SevenNet-0 (machine-learned potential) run on tetragonal PdPtAgAl (I4/mmm) finished: average volume per atom = 15.5 Å³/atom
r2SCAN run on tetragonal ZnGa₆SiN₈ (P4̄2m) finished: average volume per atom = 11.1 Å³/atom
SevenNet-l3i5 (machine-learned potential) run on tetragonal MoCo₄Rh₂Ga (P4/mmm) finished: average volume per atom = 12.6 Å³/atom
PET-OMat-S (machine-learned potential) run on monoclinic Ba₃Rh₆Zn₂Cd (C2/m) finished: average volume per atom = 25.2 Å³/atom
LDA run on Al2PSb (R3m), at 1 GPa finished: average volume per atom = 23.9 Å³/atom
PBEsol run on V₂CGe MAX phase finished: average volume per atom = 11.5 Å³/atom
PBEsol run on ZnTe (P6422), +2.4% biaxial strain in the (11-20) plane finished: average volume per atom = 25.9 Å³/atom [expt.: unstrained ZnTe (F-43m): volume = 28.08 Å³/atom (diffraction)]
PBEsol run on hexagonal Ni₃Sb (P6₃/mmc) finished: average volume per atom = 12.4 Å³/atom [expt.: Ni3Sb (Pmmn): volume = 13.02 Å³/atom (diffraction)]
r2SCAN+D3(BJ)-ATM+SOC run on orthorhombic ZrIrCu (Cmcm), under 5 GPa finished: average volume per atom = 15.8 Å³/atom
rVV10 run on AuS2Br (C2221) finished: average volume per atom = 26.8 Å³/atom
rVV10 run on hexagonal Kr (P6₃/mmc), under 2 GPa finished: average volume per atom = 34.9 Å³/atom
PBEsol run on A15 Cr₃Pt finished: average volume per atom = 12.3 Å³/atom [expt.: volume = 13.03 Å³/atom (diffraction)]
vdW-DF-cx run on rhombohedral SnSe₂ (R3̄m), under 3 GPa finished: average volume per atom = 24.8 Å³/atom [expt.: SnSe2 (P-3m1) at ambient pressure: volume = 25.74 Å³/atom (diffraction)]
r2SCAN+rVV10 run on rock salt CdO finished: average volume per atom = 13.0 Å³/atom [expt.: volume = 12.94 Å³/atom (diffraction)]
PET-MAD-S 1.6 (machine-learned potential) run on SrMg2H6 (P-31m), -1.5% biaxial strain in the (11-20) plane finished: average volume per atom = 12.7 Å³/atom
HSE06 run on rhombohedral TaW₄ (R3̄m), under biaxial strain of -1% in the (112̄0) plane finished: average volume per atom = 16.0 Å³/atom
PBEsol run on tetragonal TaAgGe₂ (P4/nmm) finished: average volume per atom = 16.4 Å³/atom
r2SCAN run on tetragonal Hf₄PtPd (P4/mmm) finished: average volume per atom = 19.3 Å³/atom
r2SCAN+rVV10 run on rhombohedral LaNiAl₄Ge₂ (R3̄m) finished: average volume per atom = 19.3 Å³/atom
optB88-vdW run on BaSr3Pd (I4mm) finished: average volume per atom = 42.5 Å³/atom
PET-OMAD-S+D3(BJ) (machine-learned potential) run on CaMgAgAlS4 (I-4) finished: average volume per atom = 22.5 Å³/atom
r2SCAN run on BaPbLu4O8 (Amm2), -1.5% biaxial strain in the (001) plane finished: average volume per atom = 14.5 Å³/atom
PET-OMat-S (machine-learned potential) run on tetragonal Zn₂CdHgSe₄ (I4̄2m) finished: average volume per atom = 26.8 Å³/atom
PET-OMAD-S (machine-learned potential) run on hexagonal Ta₄ZnGeC₂ (P6̄m2) finished: average volume per atom = 13.9 Å³/atom
HSE06 run on Au2InBS4 (I-4) finished: average volume per atom = 19.8 Å³/atom
PBEsol run on tetragonal InAl₂N₃ (I4̄m2), under 20 GPa finished: average volume per atom = 10.9 Å³/atom
r2SCAN-L run on MgCdSnS3 (P3m1), +1% biaxial strain in the (11-20) plane finished: average volume per atom = 21.1 Å³/atom
rVV10 run on tetragonal WOCl₄ (I4), under biaxial strain of +0.5% in the (001) plane finished: average volume per atom = 23.3 Å³/atom [expt.: unstrained WOCl4 (I4): volume = 23.94 Å³/atom (diffraction)]
r2SCAN run on cubic Zn₄SiGeO₈ (F4̄3m) finished: average volume per atom = 10.0 Å³/atom
r2SCAN+D4 run on rhombohedral ordered Hg₀.₂Cd₀.₈Se (R3m) finished: average volume per atom = 28.7 Å³/atom
PET-OMAD-S (machine-learned potential) run on tetragonal CaZn₂Cu₄ (I4/mmm) finished: average volume per atom = 14.2 Å³/atom
PET-OMAD-S (machine-learned potential) run on tetragonal PdSn₂ (I4/mcm) finished: average volume per atom = 20.6 Å³/atom [expt.: PdSn2 (I41/acd): volume = 21.37 Å³/atom (diffraction)]